DFT results

With r2SCAN+rVV10, we obtain for brucite-type Fe(OH)2 a density of 3.69 g/cm³, an energy above competing phases of 84 meV/atom and a cohesive energy of 4.20 eV/atom. Experiment gives it a density of 3.4 g/cm³ (C6 type) and a cohesive energy of 1918.9 kJ/mol (298 K).
Calculations on Mg2NiH4 [Imm2] with DFT-r2SCAN yield a volume of 9 Å³/atom. In experiments on Mg2NiH4 (C2/m), the volume is 9.81 Å³/atom (diffraction).
With DFT-r2SCAN, we obtain for SrCaCoN2 [C2/m, #12] a density of 4.17 g/cm³, an energy above competing phases of 42 meV/atom and a cohesive energy of 4.35 eV/atom.
Calculations on Li2Mn3F12 [P312] with r2SCAN+U yield a formation energy of -2.8 eV/atom.